With DFT-r2SCAN, we obtain for xenotime-type lutetium orthophosphate an elastic constant C44 of 87.73 GPa, a Poisson's ratio (Hill average) of 0.293, a longitudinal speed of sound in a polycrystal of 6.440 km/s, a transverse speed of sound in a polycrystal of 3.482 km/s and an elastic Debye temperature of 512.8 K. Experimentally, LuPO4 (I41/amd) has a C44 of 84.6 GPa (Brillouin scattering), a Poisson's ratio of 0.31 (Hill average of elastic constants measured by Brillouin scattering), a longitudinal speed of sound of 6.4 km/s (as a Hill average, from the elastic constants), a transverse speed of sound of 3.35 km/s (as a Hill average, from the elastic constants) and a Debye temperature of 495 K (as a Hill average, from the elastic constants).
With PET-OMat-S+D3(BJ) (machine-learned potential), we obtain for Ca5Se4Te [I4/m] an elastic constant C44 of 24.62 GPa, a Poisson's ratio (Hill average) of 0.226, a longitudinal speed of sound in a polycrystal of 4.795 km/s, a transverse speed of sound in a polycrystal of 2.852 km/s and an elastic Debye temperature of 315.0 K.
Calculations on MgAgSb [P63mc] with PET-OMAD-S (machine-learned potential) yield an elastic constant C44 of 13.19 GPa, a Poisson's ratio (Hill average) of 0.447, a longitudinal speed of sound in a polycrystal of 3.427 km/s, a transverse speed of sound in a polycrystal of 1.062 km/s and an elastic Debye temperature of 128.2 K. Experiment gives MgAgSb (I-4c2) a longitudinal speed of sound of 3.36 km/s and a transverse speed of sound of 1.715 km/s.
With DFT-PBEsol, we obtain for rhombohedral gallium trifluoride an elastic constant C44 of 65.35 GPa, a longitudinal speed of sound in a polycrystal of 4.692 km/s, a transverse speed of sound in a polycrystal of 3.182 km/s and an elastic Debye temperature of 454.0 K.
Calculations on Pd₂Ni [I4/mmm] with EAM (force field) yield an elastic constant C44 of 76.09 GPa, a Poisson's ratio (Hill average) of 0.366, a longitudinal speed of sound in a polycrystal of 4.638 km/s, a transverse speed of sound in a polycrystal of 2.133 km/s and an elastic Debye temperature of 299.0 K.
Calculations on CaSrSb [I4/mmm] with PET-OMAD-S (machine-learned potential) yield an elastic constant C44 of 20.56 GPa, a Poisson's ratio (Hill average) of 0.204, a longitudinal speed of sound in a polycrystal of 3.761 km/s, a transverse speed of sound in a polycrystal of 2.293 km/s and an elastic Debye temperature of 234.4 K.
Calculations on In₂AlAs₃ [P3̄m1] with DFT-PBEsol yield an elastic constant C44 of 39.90 GPa, a Drude plasma energy (mean over directions) of 5.970 eV, a Drude plasma energy (in the basal plane) of 5.865 eV, a Drude plasma energy (along c) of 6.173 eV, a resistivity times mean free path, ρλ (mean over directions) of 10.91 10⁻¹⁶ Ω m² and a resistivity times mean free path, ρλ (in the basal plane) of 11.33 10⁻¹⁶ Ω m².
With PET-OMat-S (machine-learned potential), we obtain for Mg₄CdZnO₆ [P3̄m1] an elastic constant C44 of 57.12 GPa, a Poisson's ratio (Hill average) of 0.281, a longitudinal speed of sound in a polycrystal of 7.008 km/s, a transverse speed of sound in a polycrystal of 3.871 km/s and an elastic Debye temperature of 588.5 K.
Calculations on B₂NP [P3m1] with DFT-PBEsol yield an elastic constant C44 of 167.4 GPa, a Poisson's ratio (Hill average) of 0.166, a Vickers hardness (empirical estimate) of 29.08 GPa, a longitudinal speed of sound in a polycrystal of 12.30 km/s, a transverse speed of sound in a polycrystal of 7.781 km/s and an elastic Debye temperature of 1239 K.
With Stillinger-Weber (force field), we obtain for ordered Hg₀.₄Zn₀.₆S₀.₈Se₀.₂ [R3m] an elastic constant C44 of 24.11 GPa, a Poisson's ratio (Hill average) of 0.349, a longitudinal speed of sound in a polycrystal of 4.397 km/s, a transverse speed of sound in a polycrystal of 2.118 km/s and an elastic Debye temperature of 251.6 K.
With HISS, we obtain for ordered Mg₀.₅Zn₀.₅Lu [Fm3̄m] an elastic constant C44 of 56.88 GPa, a Poisson's ratio (Hill average) of 0.222, a longitudinal speed of sound in a polycrystal of 3.687 km/s, a transverse speed of sound in a polycrystal of 2.203 km/s and an elastic Debye temperature of 253.0 K.
Calculations on MgV₄GaC₂ [P6̄m2] with PET-OMAD-S (machine-learned potential) yield an elastic constant C44 of 88.20 GPa, a Poisson's ratio (Hill average) of 0.237, a longitudinal speed of sound in a polycrystal of 6.821 km/s, a transverse speed of sound in a polycrystal of 4.004 km/s and an elastic Debye temperature of 574.0 K.
Calculations on AgCuCdGeSe₄ [I4̄] with PET-OMAD-S+D3(BJ) (machine-learned potential) yield an elastic constant C44 of 24.82 GPa, a Poisson's ratio (Hill average) of 0.380, a longitudinal speed of sound in a polycrystal of 3.827 km/s, a transverse speed of sound in a polycrystal of 1.683 km/s and an elastic Debye temperature of 198.2 K.
With MACE-MPA-0+D3(BJ) (machine-learned potential), we obtain for Hf2PtS4Se2 [P3m1] an elastic constant C44 of 12.51 GPa and a Poisson's ratio (Hill average) of 0.233.
Calculations on NbGeP [P4/nmm] with PET-MAD-S 1.6 (machine-learned potential) yield an elastic constant C44 of 44.15 GPa, a Poisson's ratio (Hill average) of 0.283, a longitudinal speed of sound in a polycrystal of 5.825 km/s, a transverse speed of sound in a polycrystal of 3.206 km/s and an elastic Debye temperature of 421.6 K.
Calculations on ordered Mg₀.₅Hg₀.₂₅Zn₀.₂₅Te [I4̄2m] with MACE-MPA-0 (machine-learned potential) yield an elastic constant C44 of 19.79 GPa, a highest zone-centre vibration of the computed cell of 234.1 cm⁻¹, a Poisson's ratio (Hill average) of 0.327, a longitudinal speed of sound in a polycrystal of 3.342 km/s, a transverse speed of sound in a polycrystal of 1.695 km/s and an elastic Debye temperature of 174.5 K.
Calculations on SrAg₂O₂ [P3̄m1] with DFT-HSE06 yield an elastic constant C44 of 40.97 GPa, a Poisson's ratio (Hill average) of 0.328, a longitudinal speed of sound in a polycrystal of 4.291 km/s, a transverse speed of sound in a polycrystal of 2.170 km/s and an elastic Debye temperature of 287.4 K.
With EAM (force field), we obtain for Pd₄Cu₃ [R3] an elastic constant C44 of 35.57 GPa, a Poisson's ratio (Hill average) of 0.381, a longitudinal speed of sound in a polycrystal of 4.500 km/s, a transverse speed of sound in a polycrystal of 1.972 km/s and an elastic Debye temperature of 277.2 K.
Calculations on ordered Ca₀.₂Sr₀.₈ [R3̄m] with PET-OMAD-S (machine-learned potential) yield an elastic constant C44 of 7.67 GPa, a Poisson's ratio (Hill average) of 0.228, a longitudinal speed of sound in a polycrystal of 3.051 km/s, a transverse speed of sound in a polycrystal of 1.811 km/s and an elastic Debye temperature of 163.5 K.
Calculations on TiNiGe [P6̄2m] with PET-OMat-S (machine-learned potential) yield an elastic constant C44 of 96.99 GPa, a highest zone-centre vibration of the computed cell of 300.1 cm⁻¹, a Poisson's ratio (Hill average) of 0.300, a longitudinal speed of sound in a polycrystal of 5.900 km/s, a transverse speed of sound in a polycrystal of 3.152 km/s and an elastic Debye temperature of 435.2 K.
Calculations on ScPdCuZn [F4̄3m] with DFT-HSE06 yield an elastic constant C44 of 46.23 GPa, a Poisson's ratio (Hill average) of 0.375, a longitudinal speed of sound in a polycrystal of 4.501 km/s, a transverse speed of sound in a polycrystal of 2.015 km/s and an elastic Debye temperature of 270.8 K.
Calculations on Ti2V3Mn [R-3m] with PET-OMat-S (machine-learned potential) yield an elastic constant C44 of 45.93 GPa, a Poisson's ratio (Hill average) of 0.367, a longitudinal speed of sound in a polycrystal of 6.098 km/s, a transverse speed of sound in a polycrystal of 2.799 km/s and an elastic Debye temperature of 386.5 K.
With PET-OMat-S (machine-learned potential), we obtain for ScTa3Nb4 [P4/mmm] an elastic constant C44 of 12.77 GPa, a Poisson's ratio (Hill average) of 0.440, a longitudinal speed of sound in a polycrystal of 3.970 km/s, a transverse speed of sound in a polycrystal of 1.296 km/s and an elastic Debye temperature of 165.3 K.
With DFT-PBEsol, we obtain for BeHgGeTe4 [I-4] an elastic constant C44 of 27.52 GPa, a Poisson's ratio (Hill average) of 0.268, a longitudinal speed of sound in a polycrystal of 3.072 km/s, a transverse speed of sound in a polycrystal of 1.730 km/s and an elastic Debye temperature of 185.9 K.
With PET-MAD-S 1.6 (machine-learned potential), we obtain for Pb₂CdS₂Se [P3m1] an elastic constant C44 of 29.00 GPa, a Poisson's ratio (Hill average) of 0.335, a longitudinal speed of sound in a polycrystal of 3.494 km/s, a transverse speed of sound in a polycrystal of 1.740 km/s and an elastic Debye temperature of 197.9 K.
Calculations on CaLa₂YRu [P4/mmm] with MACE-MPA-0 (machine-learned potential) yield an elastic constant C44 of 15.16 GPa, a Poisson's ratio (Hill average) of 0.317, a longitudinal speed of sound in a polycrystal of 3.865 km/s, a transverse speed of sound in a polycrystal of 2.000 km/s and an elastic Debye temperature of 203.8 K.
With SOGGA, we obtain for Cd₅SnS₄Se₂ [P3̄m1] an elastic constant C44 of 38.80 GPa, a Poisson's ratio (Hill average) of 0.315, a longitudinal speed of sound in a polycrystal of 4.375 km/s, a transverse speed of sound in a polycrystal of 2.276 km/s and an elastic Debye temperature of 275.2 K.
Calculations on ordered In₀.₆Al₀.₄P₀.₂As₀.₈ [R3m] with PET-MAD-S 1.6 (machine-learned potential) yield an elastic constant C44 of 27.43 GPa, a Poisson's ratio (Hill average) of 0.287, a Vickers hardness (empirical estimate) of 4.711 GPa, a longitudinal speed of sound in a polycrystal of 4.700 km/s, a transverse speed of sound in a polycrystal of 2.570 km/s and an elastic Debye temperature of 289.4 K.
Calculations on TaFe₄Pd [F4̄3m] with DFT-PBEsol yield an elastic constant C44 of 136.4 GPa, a largest spin moment on one atom of 1.679 μB, a Poisson's ratio (Hill average) of 0.278, a longitudinal speed of sound in a polycrystal of 5.806 km/s, a transverse speed of sound in a polycrystal of 3.219 km/s and an elastic Debye temperature of 463.3 K.
With PET-OMat-S (machine-learned potential), we obtain for Zr₃Ti₃Sn₂P [P6̄2m] an elastic constant C44 of 90.13 GPa, a Poisson's ratio (Hill average) of 0.255, a longitudinal speed of sound in a polycrystal of 5.679 km/s, a transverse speed of sound in a polycrystal of 3.255 km/s and an elastic Debye temperature of 399.9 K.
Calculations on ordered Ti₀.₅Zr₀.₅GeAs [P4mm] with MACE-MPA-0 (machine-learned potential) yield an elastic constant C44 of 37.87 GPa, a Poisson's ratio (Hill average) of 0.280, a longitudinal speed of sound in a polycrystal of 5.441 km/s, a transverse speed of sound in a polycrystal of 3.009 km/s and an elastic Debye temperature of 384.0 K.
Calculations on Ti₂MoCu [Fm3̄m] with DFT-r2SCAN yield an elastic constant C44 of 73.37 GPa, a Poisson's ratio (Hill average) of 0.325, a longitudinal speed of sound in a polycrystal of 5.966 km/s, a transverse speed of sound in a polycrystal of 3.040 km/s and an elastic Debye temperature of 411.8 K.